Computed values

When YAlI2Br4 [P-1] is calculated with r²SCAN+D4, the calculated smallest direct gap is 2.14 eV and the calculated band gap with SOC is 2.05 eV.

We ran r²SCAN+U+rVV10 on Co2TiO3(TeO3) [P-3] and found that its maximum on-site magnetic moment is 2.62 μ_B, its magnetic polarization J is 0.00 T and its min(E_non-FM) − EFM is -3 meV per magnetic atom.

When ordered CaHg1.5Cd0.5O3 [P-3m1] is calculated with r²SCAN, the net magnetization is 0.00 μB/atom.

We ran r²SCAN on the (103) surface plane of Zr3AlGe2Si3 [Cmcm] and found that its workfunction is 4.04 eV.

We ran r²SCAN on intermetallic LiHfPd [P4/nmm] and found that its formation energy from the elements is -0.49 eV/atom.

When the potassium lead iodide K2PbI4 [Cmmm] is calculated with HSEsol, the net magnetization is 0.00 μB/atom.

When the scandium titanium germanide Sc3Ti2Ge3 [Pnma] is calculated with r²SCAN, the compression modulus is 97 GPa.

When the rhodium vanadium oxide RhVO4 [Cmcm] is calculated with r²SCAN, the compression modulus is 107 GPa.

In experiments on LiCrO2 (R-3m), the volume is 8.76 Å³/atom (diffraction). When layered LiCrO2 is calculated with HSE, the mean atomic volume is 8.7 Å³/atom.

When the cobalt tantalum telluride CoTaTe2 [P2_1/c] is calculated with r²SCAN, the net magnetization is 0.00 μB/atom.

We ran r²SCAN on the (112) surface plane of intermetallic FeGa [Pmna] and found that its workfunction is 4.53 eV.

When W5Ge3 [P4/nmm] is calculated with r²SCAN, the formation energy from the elements is 0.09 eV/atom.

When Zn2FeRu(P2O7)2 [P-1] is calculated with r²SCAN+D4, the compression modulus is 139 GPa.

We ran DFT-LDA on the niobium platinum boride NbPt7B [P4/mcc] and found that its theoretical density is 18.74 g/cm3, its ΔE vs. competing phases is 187 meV atom⁻¹ and its density of states at the Fermi energy is 0.67 per eV per atom.

When intermetallic La4CdGa3 [Cm] is calculated with r²SCAN, the compression modulus is 47 GPa.

When the beryllium cobalt aluminum oxide BeCoAlO4 [Pnma] is calculated with r²SCAN, the shear modulus is 157 GPa and the Young's modulus is 388 GPa.

When Na26ScNb7O32 [P1] is calculated with r²SCAN, the compression modulus is 72 GPa.

We ran r²SCAN on the (001) surface plane of ordered Ba0.25Sr0.75BeF4 [P-4] and found that its E_surf is 0.45 J m⁻².

We ran r²SCAN+rVV10 on LaZnAsO [R-3m] and found that its mean atomic volume is 19.3 Å³/atom.

When the cadmium chloride CdCl2 [R-3m] is calculated with r²SCAN+rVV10, the EST (hole) is 0.46 eV, the ε_STH − ε_VBM is 1.97 eV and the energy barrier for small-polaron hopping of holes is 0.15 eV.

We ran r²SCAN on the (001) surface plane of indium gallium selenide InGa3Se5 [P1] (remark: may be polar) and found that its E_surf is 0.36 J m⁻².

When intermetallic Ru3Sn [Cmcm] is calculated with DFT-LDA, the shear modulus is 110 GPa and the Young's modulus is 288 GPa.

We ran r²SCAN+rVV10 on Ga3AsS3 [Cmc21] and found that its shear modulus is 32 GPa and its Young's modulus is 80 GPa.

When the (010) surface plane of ordered Mo2Ga0.5Al0.5B2 [P2/c] (slab: large) is calculated with the study of adsorption in BEEF-vdW (on RPBE's structures), the standard deviation σ_BEEF of the binding energy of adsorbed CO is 0.29 eV.